Calculated properties

According to PBEsol, HfTi2SiO8 [Pmmm] (at 7.5 GPa) has a cell volume per atom of 10.0 Å³ per atom.

According to r²SCAN, hexagonal Fe2Se3O9 [P63/m, no. 176] (uniaxially strained by +3% along [0001], zero transverse strain) (remark: not the ground state) has a largest local spin magnetic moment μ_spin of 4.120 μB, an E(ε) − E(0) of 3.931 meV/atom and a uniaxial stress σ (positive in tension) of 3.364 GPa.

At the LDA level, cubic perovskite YAlO3 [Pm-3m, no. 221] shows a cell volume per atom of 9.7 Å³ per atom. When YAlO3 (P63/mmc) is measured, the volume is 12.34 Å³/atom (diffraction).

At the r²SCAN level, L10 NiFe [P4/mmm, no. 123] (+1% (001) biaxial strain, out-of-plane dimension fixed) shows a magnetization M of 1.78 μB per atom. In experiments on unstrained Fe0.5Ni0.5 (alloy, Fm-3m), the saturation moment per atom is 1.56 μB (single crystal, 300 K, disordered, volume magnetization).